DFT results

Hg2Ge2P3As (C2)
functional: PBEsol+D3(BJ)
calculated band gap: 0.0 eV

Ga2NSb (Pmc21)
functional: SOGGA
calculated band gap: 0.0 eV

Tl2CaO2 (R-3m)
functional: HSEsol
calculated band gap: 2.3 eV

PbRhRuO6 (P312), under an applied pressure of 8 GPa
functional: DFT-r2SCAN
calculated band gap: 0.0 eV

IrRuCaAs2 (I-4m2)
functional: HISS
calculated band gap: 0.0 eV

SrO4Br2 (Ccce)
functional: rVV10
calculated band gap: 1.3 eV

Al2Ga2BP5 (R3m), biaxial ε∥ = +0.5%, (10-10) plane
functional: DFT-HSE06
calculated band gap: 1.6 eV

Sn2GeC5 (P3m1)
functional: DFT-HSE06
calculated band gap: 0.0 eV

Co10NbTa (C2/m)
functional: r2SCAN+rVV10
calculated band gap: 0.0 eV

silica (SiO2) (I-42d), [110] axis strained uniaxially by +2%
functional: DFT-r2SCAN
calculated band gap: 6.5 eV
lab value: unstrained SiO2 (phase not stated): band gap 9.0 eV (indirect)

CoPtO2 delafossite
functional: HISS
calculated band gap: 0.0 eV
lab value: band gap 0 eV (delafossite 3R, metallic, no gap)

bismuth sulfochloride (BiSCl) (P3m1)
functional: rVV10
calculated band gap: 1.4 eV
lab value: BiSCl (SbSI type, Pnma): band gap 1.89 eV

Al2CuV (P4/mmm)
functional: HISS
calculated band gap: 0.0 eV

NiHfP (P-6m2), biaxial ε∥ = -1.2%, (0001) plane
functional: DFT-HSE06
calculated band gap: 0.0 eV

NiPdBaSi (R3m)
functional: DFT (LDA)
calculated band gap: 0.0 eV

Ga2AlP2Sb (Cm), biaxial ε∥ = -2%, (100) plane
functional: GW (G0W0@HSE06)
calculated band gap: 1.3 eV